Computed values

Task: estimate the PET-OMat-S+D3(BJ) (machine-learned potential) result for rhombohedral ordered In0.5Al0.5SnO3 in #146 (+1% biaxial strain parallel to (0001), zero out-of-plane strain).
Answer: E_strain 2.839 meV/atom and direction-averaged in-plane stress σip (positive for tension) 3.588 GPa

Q: What does LAK give for orthorhombic Hf3SiO8 in #71 ((100)-plane biaxial strain: -0.75%)?
A: The conduction-band effective mass is 0.92 m0.

Task: estimate the DFT-r2SCAN result for YSc2In2N5 in Cmmm.
Answer: energy relative to the I4mm ordering 3.219 meV/atom

Q: What does rev-vdW-DF2 give for trigonal ordered MoSe0.5Te1.5 in #156?
A: The volume per atom is 25 A^3/atom.

Q: What does PET-OMat-S+D3(BJ) (machine-learned potential) give for rhombohedral Y2Sc3In2N7 in #160 ((0001)-plane biaxial strain: -0.5%)?
A: The E_strain is 0.786 meV/atom and the direction-averaged in-plane stress σip (positive for tension) is -2.036 GPa.

Q: What does GFN1-xTB (tight binding) give for Bi3Se4 in R-3m (+1.6% uniaxial strain along [11-20], other dimensions held)?
A: The E_strain is 0.807 meV/atom and the tension-positive uniaxial stress is 0.854 GPa.

Task: estimate the DFT-r2SCAN result for orthorhombic TiMo3N2 in #44.
Answer: density of electronic states g(E) within roughly 0.2 eV on either side of the Fermi level 0.349 states/eV per atom

Task: estimate the DFT-PBE result for hexagonal GaNbC2 in #186.
Answer: volume per atom 14 A^3/atom

Task: estimate the SevenNet-l3i5 (machine-learned potential) result for NaLaIrO4 in I4mm (remark: without LO-TO splitting).
Answer: maximum zone-center phonon frequency (no LO-TO splitting) 618 cm^-1

Q: What does DFT-r2SCAN give for 4H-silicon carbide in #186 ((0001)-plane biaxial strain: -2.4%)?
A: The calculated band gap is 2.4 eV.
Experimentally, unstrained SiC (4H, P63mc) has a band gap of 3.2 eV (300 K).

Q: What does HSE06@PBE give for a two-dimensional crystal of Sn3Se4S2 (-1% in-plane uniaxial strain perpendicular to the shortest lattice vector)?
A: The calculated band gap is 1.7 eV.

Task: estimate the GW (G₀W₀@PBE) result for WTe2 in R3m.
Answer: calculated minimum direct energy gap 1.347 eV

Task: estimate the DFT-PBEsol result for ScN in Fm-3m (on the lattice of TiN).
Answer: density of electronic states g(E) within roughly 0.2 eV on either side of the Fermi level 0.048 states/eV per atom, GH 245.4 GPa, E_VRH 618.0 GPa, C11 918.4 GPa, C12 182.2 GPa and C44 186.0 GPa

Q: What does HSE06@PBE give for rhombohedral AuLaTe2 in #166?
A: The calculated band gap is 1.4 eV.

Task: estimate the SevenNet-0 (machine-learned potential) result for Sr3ZrIrO7 in I4mm (remark: without LO-TO splitting).
Answer: maximum zone-center phonon frequency (no LO-TO splitting) 682 cm^-1

Q: What does HSE06@PBE give for rhombohedral ordered PbS0.5Se0.5 in #166?
A: The calculated band gap is 0.6 eV.
Experimentally, PbS0.5Se0.5 (alloy, Fm-3m) has a band gap of 0.33 eV (300 K).

Q: What does PET-OMAD-S (machine-learned potential) give for monoclinic HfO2 in P21/c (+2% uniaxial strain along [010])?
A: The E_strain is 3.483 meV/atom and the tension-positive uniaxial stress is 5.223 GPa.

Q: What does DFT-PBE give for rock-salt SrS in Fm-3m (+3.6% biaxial strain in the (110) plane, other dimensions held)?
A: The E_strain is 23.56 meV/atom and the direction-averaged in-plane stress σip (positive for tension) is 3.587 GPa.

Q: What does MACE-MPA-0+D3(BJ) (machine-learned potential) give for ZrGeO4 in P-421m?
A: The compression modulus is 190 GPa.
As measured, ZrGeO4 (I41/a) has a bulk modulus of 238 GPa.

Task: estimate the DFT-PBE result for Si3Ge5 in Pm (+1% biaxial strain in the (010) plane) (remark: doubtful: the gap is so narrow that the bands may be crossed or inverted).
Answer: calculated minimum direct energy gap 0.219 eV

Q: What does DFT-HSE06 give for anatase (titania) ((001)-plane biaxial strain: +2%)?
A: The calculated band gap is 3.5 eV.
Experimentally, unstrained TiO2 (anatase, I41/amd) has a band gap of 3.2 eV (bulk).

Q: What does PBE+D3(BJ) give for trigonal VSSe in #156?
A: The C13 is 12.05 GPa, the C33 is 52.95 GPa and the C44 is 24.39 GPa.

Task: estimate the DFT-r2SCAN result for cubic SrWO3 (in the unit cell of BaWO3).
Answer: softest optical mode frequency at q = 0 (negative if unstable) 86.64 cm^-1

Task: estimate the DFT-PBE result for rhombohedral ordered Ge0.5Si0.5O2 in #166.
Answer: calculated minimum direct energy gap 3.661 eV

Task: estimate the PBE0@PBE result for Hf2GeSiO8 in I-4 (at 6 GPa).
Answer: calculated minimum direct energy gap 7.609 eV

Task: estimate the DFT-PBEsol result for rhombohedral ordered KCl0.8I0.2 in #166 (at 2 GPa).
Answer: volume per atom 30 A^3/atom

Task: estimate the DFT-PBE result for monoclinic Bi3Sb in #8.
Answer: shortest Sb nearest-neighbour distance 3.033 Å and d_max from Sb to its first coordination shell 3.037 Å

Q: What does PBE+U give for tetragonal Na2CuNiF6 in #99?
A: The magnetic moment is 0.0 μ_B/atom.

Q: What does DFT-r2SCAN give for monoclinic Ni4SiHf3 in #6?
A: The E_form is -0.5 eV per atom.

Q: What does DFT (LDA) give for a two-dimensional crystal of FeCoO4 (both in-plane lattice constants changed by +4%) (remark: doubtful)?
A: The spin polarization near the Fermi level is -11.96 % and the E_strain is 30.68 meV/atom.

Task: estimate the PET-MAD-S 1.6 (machine-learned potential) result for L12 Pd3Sn.
Answer: volume per atom 16 A^3/atom
In the lab, it shows a volume of 15.71 Å³/atom (diffraction).

Task: estimate the DFT-PBE result for tetragonal Fe2Co3Ag3 in #99 (+2.4% uniaxial deformation along [100], cell otherwise fixed).
Answer: density of electronic states g(E) within roughly 0.2 eV on either side of the Fermi level 0.809 states/eV per atom, largest local magnetic moment (spin contribution) 2.961 μB, E_strain 3.810 meV/atom and tension-positive uniaxial stress 3.751 GPa